{"compound": "C₁₀H₆Cl₄GaNSe₂", "space_group": "No. 2", "method": "HSE06", "theoretical direct band gap [eV]": 1.84, "theoretical E_gap with SO coupling [eV]": 1.73}
{"compound": "cobalt rhodium oxide Co₅RhO₈", "space_group": "No. 166", "method": "HSE06", "theoretical direct band gap [eV]": 3.04}
{"compound": "barium chromium molybdenum oxide Ba₃Cr₂MoO₉", "space_group": "No. 194", "method": "HSE06", "theoretical direct band gap [eV]": 2.58}
{"compound": "TlPbAs3S6", "space_group": "Fdd2", "method": "HSE06", "theoretical direct band gap [eV]": 2.46, "theoretical E_gap with SO coupling [eV]": 2.21, "theoretical lowest direct energy gap with spin–orbit effects [eV]": 2.21}
{"compound": "thallium neptunium bromide TlNpBr₆", "space_group": "No. 148", "method": "HSE06", "theoretical direct band gap [eV]": 1.51}
{"compound": "C₁₅H₁₁Cl₂NOS", "space_group": "No. 2", "method": "HSE06", "theoretical direct band gap [eV]": 4.43, "theoretical E_gap with SO coupling [eV]": 4.38}
{"compound": "ordered In₀.₅Ga₁.₅O₃", "space_group": "No. 2", "method": "GW (G₀W₀@r2SCAN)", "theoretical direct band gap [eV]": 4.41, "renormalisation factor Z at the valence-band maximum": 0.77, "quasiparticle weight at the conduction band minimum": 0.84, "theoretical E_gap with SO coupling [eV]": 4.37, "theoretical lowest direct energy gap with spin–orbit effects [eV]": 4.41, "lab value": "In0.5Ga1.5O3 (alloy): band gap = 4.55 eV (film); In0.5Ga1.5O3 (alloy, monoclinic beta-Ga2O3 type (dominant), C2/m): band gap = 4.55 eV (film)"}
{"compound": "Cs2HoTmO4", "space_group": "P-3m1", "method": "HSE06", "remark": "4f levels left out", "theoretical direct band gap [eV]": 4.44}
{"compound": "Ca2Cr3O8", "space_group": "P-1", "method": "r2SCAN+U", "theoretical direct band gap [eV]": 0.59}
{"compound": "VAsO₄", "space_group": "No. 14", "method": "HSE06", "theoretical direct band gap [eV]": 3.03}
{"compound": "CrSi2", "space_group": "Fddd", "method": "HSE06", "theoretical direct band gap [eV]": 1.07, "theoretical E_gap with SO coupling [eV]": 0.71, "lab value": "CrSi2 (P6222): smallest direct gap = 0.67 eV (optical absorption), band gap = 0.3 eV (approximate)"}
{"compound": "GeOF₂", "space_group": "No. 4", "method": "HSE06", "theoretical direct band gap [eV]": 6.47, "theoretical E_gap with SO coupling [eV]": 6.32}